Task: estimate the HSE06 result for the TiMnO<sub>4</sub>(100) surface (space group I-4m2, #119) (slab thickness = 3.7 Å).
Answer: maximum local spin moment 2.491 μ_B

Task: estimate the HSE06 result for K2NiBr5 (space group P4/mmm) (remark: doubtful).
Answer: maximum local spin moment 1.280 μ_B

Task: estimate the PBEsol+U result for Ga<sub>15</sub>NiSb<sub>16</sub> (space group I-43m, #217) (remark: doubtful: the moment doesn't fit the electron count, so bands are partly filled on this k-mesh).
Answer: maximum local spin moment 0.808 μ_B

Q: What does rVV10 give for rhombohedral CrI<sub>3</sub>?
A: The maximum local spin moment is 2.978 μ_B, the E<sub>MAE</sub> (easy axis > 0) is 0.090 meV/atom, the magneto-crystalline anisotropy energy (MAE) per volume (positive values favour an easy axis) is 0.420 MJ/m³ and the orbital contribution to the magnetic moment of the most magnetic element is 0.076 μ_B.
When it is measured, the ordered moment is 3 μB (for Cr, 4 K, neutron powder diffraction). When CrI3 (P3112) is measured, the magnetic anisotropy constant is 0.31 MJ/m³ (1.5 K, K1).

Task: estimate the HSE06 result for the GdRuO<sub>4</sub>(001) surface (space group P2<sub>1</sub>/c, #14) (slab thickness = 3.6 Å) (remark: not the ground state).
Answer: maximum local spin moment 6.895 μ_B

Task: estimate the PBEsol result for the neutral point defect v<sub>N</sub> (site 2 of 2) in Ca<sub>3</sub>CrN<sub>3</sub> (space group Cmcm, #63) (28 atoms/cell) (remark: doubtful: differences from other cells or methods may come from unequal k-meshes, smearings or other settings).
Answer: maximum local spin moment 0.702 μ_B

Task: estimate the HISS result for the (010) surface of TiVO4 (space group P21/m) (9.2 Å film).
Answer: maximum local spin moment 0.802 μ_B

Q: What does LDA give for the CsFeGaF<sub>6</sub>(11-20) surface (space group P312, #149) (slab thickness = 5.4 Å)?
A: The maximum local spin moment is 3.606 μ_B.

Task: estimate the r2SCAN result for cubic perovskite RbUO<sub>3</sub>.
Answer: maximum local spin moment 1.086 μ_B
Measurements on RbUO3 (Pm-3m) find an ordered moment of 0.2 μB (for U, roughly, at a low temperature, by neutron diffraction, on a powder).

Q: What does PBEsol+SOC give for the (010) surface of LiNd2O3H (space group Immm) (3.6 Å film)?
A: The maximum local spin moment is 2.805 μ_B and the largest magnitude of the atomic orbital moment μ<sub>L</sub> is 1.768 μ_B.

Q: What does mTASK give for Tl2CdMnF6 (space group Fm-3m)?
A: The maximum local spin moment is 4.725 μ_B.

Q: What does r2SCAN give for Te substituting for Cl (site 1 of 2) in CaHCl2 (space group P-1) (1 in 20) (remark: doubtful: two programs disagree under PBEsol)?
A: The maximum local spin moment is 0.670 μ_B.

Q: What does HSE06 give for Mo substituting for Zn in Zn2SiO4 (space group I-42d) (1 in 16) (remark: doubtful: two programs disagree under PBEsol)?
A: The maximum local spin moment is 2.417 μ_B.

Q: What does r2SCAN give for Rb2LiDyBr6 (space group P4/mmm)?
A: The maximum local spin moment is 4.798 μ_B.

Task: estimate the PBEsol+SOC result for a neutral Co vacancy in CuCoNiO4 (space group Imma) (28-atom cell).
Answer: maximum local spin moment 0.543 μ_B and largest magnitude of the atomic orbital moment μ<sub>L</sub> 0.025 μ_B

Q: What does r2SCAN give for the point defect Pt<sub>Zn</sub> in gahnite (ZnAl<sub>2</sub>O<sub>4</sub>) (sublattice concentration 1/4) (remark: doubtful: two programs disagree under PBEsol)?
A: The maximum local spin moment is 1.155 μ_B.